* MgNiP (P4/nmm), (100) surface, 9.4 Å film: SCAN+rVV10 DOS near E$_F$ (about ±0.2 eV) 0.578 states/eV per atom
* LiPtPd2 (Cmmm): PBEsol+DMFT largest persistent d-electron local moment in the paramagnet 0.058 μ_B, max. d-shell μ$_{inst}$ 0.714 μ_B, quasiparticle mass enhancement 1.071
* La2CoMnO6 (R-3), (11-20) surface, 5.5 Å film: PBEsol net magnetic moment μ 0.62 μB per atom
* Ga$_2$B$_4$AsSb$_5$ (Pmm2): HSE12s theoretical band gap 0.36 eV
* Ga2S5 (I4/m): HLE17 electron effective mass 0.45 mₑ
* ordered ScPtGa$_{1.5}$Al$_{0.5}$ (Cm): r2SCAN E$_{form}$ -0.99 eV atom⁻¹
* Mg$_7$Sc (Fm$\bar{3}$m), neutral Mg interstitial (Mg$_\text{i}$), 64-atom host supercell: LAK DOS near E$_F$ (about ±0.4 eV) 0.623 states/eV per atom
* beta-Ge3N4 (P63/m): r2SCAN cell parameter a 8.044 angstrom, lattice constant c 3.080 angstrom [experimental value: a = 8.038, c = 3.074 Å (powder)]
* Nb$_2$MoSe$_2$Te$_4$ (P3m1), P atom occupying a Se lattice site (P$_\text{Se}$) (site 2 of 2), doped with 25% phosphorus: OFR2 DOS near E$_F$ (about ±0.4 eV) 0.602 states/eV per atom
* Pd$_6$NiAl$_2$ (001) surface (Fmmm), 12.0 Å slab: PBEsol work function φ 4.94 eV
* Ir4Ni (I4/m), (100) surface, 14.9 Å film: vdW-DF-cx work function φ 5.18 eV
* Ti$_4$ZnInO$_2$ (P$\bar{6}$m2), neutral vacant Ti site (Va$_\text{Ti}$) (site 2 of 2), 32-atom cell, μ$_i$ = μ$_i$(pure element): PBEsol ΔE$_f$ 1.48 eV